DFT results

According to GW (G0W0@PBE), lanthanum scandate (LaScO₃) (space group P3m1) has a computed band gap of 5.40 eV. Measurements on LaScO3 (Pnma) find a band gap of 6.0 eV (onset of optical conductivity).